Calculated properties

| Compound | Symmetry | Case | measured | Functional | Remark | Result |
|---|---|---|---|---|---|---|
| orthorhombic AuAg₃LaSi₂ | Amm2 | - | - | PBEsol | - | atomic volume 18.4 A^3/atom |
| VRuFeIn | F-43m | on the lattice of TaRuFeIn | - | LAK | doubtful | total magnetic moment per atom 0.50 μ_B/atom |
| rhombohedral FeBiO₃ | - | shear strain of +3.6% between the [0001] and [112̄0] directions | - | LC-ωPBE | - | calculated energy gap 8.57 eV |
| tetragonal SnZn₂Se₄ | I4̄ | - | - | r2SCAN | - | formation energy -0.64 eV per atom |
| orthorhombic TaY₃O₇ | Cmcm | -3% equibiaxial strain in (010) | unstrained TaY3O7 (C2221): volume = 13.17 Å³/atom (diffraction) | PBEsol | - | atomic volume 12.5 A^3/atom |
| Mg2GeSiO6 | Cc | - | - | MACE-MPA-0 (machine-learned potential) | - | GH 67.99 GPa; Hill-averaged Young's modulus 166.6 GPa; Voigt-Reuss-Hill Poisson ratio ν_VRH 0.225; polycrystalline longitudinal sound velocity 7.187 km s⁻¹; speed of sound (shear waves, polycrystal) 4.281 km s⁻¹; Debye temperature from elastic constants 634.8 K |
| SnZn6S7 | R3m | - | - | PBEsol | - | energy at which optical absorption first reaches 10 per micrometre 2.778 eV; R at 589 nm 25.45 %; real part of the complex refractive index at 589 nm 3.009; imaginary part of the refractive index at 589 nm 0.272; real part of the complex refractive index at 193 nm 2.176; imaginary part of the refractive index at 193 nm 2.199 |
| monoclinic Ag₂CO₃ | P2₁/m | [100] axis strained uniaxially by -0.75% | unstrained Ag2CO3 (P21/m): volume = 12.57 Å³/atom (diffraction) | LAK | - | atomic volume 13.1 A^3/atom |
| tetragonal Zn₃Li₄ | I4/mmm | - | - | LDA (VWN) | - | electronic density of states near the Fermi level (within about 0.2 eV) 0.348 states/eV per atom |
| Ti3Ru3Si2Ge | P-6 | - | - | rSCAN | doubtful: it includes the strain energy of another functional's geometry | formation energy -0.85 eV per atom |
| tetragonal Sn₂CaBa₂O₇ | I4/mmm | at 10 gigapascals | - | HSE06 | - | atomic volume 13.9 A^3/atom |
| monoclinic AlInTe₂ | Cm | - | - | HSE06 | - | min. In–1NN distance 3.239 Å; maximum distance from In to its first-shell neighbors 4.268 Å |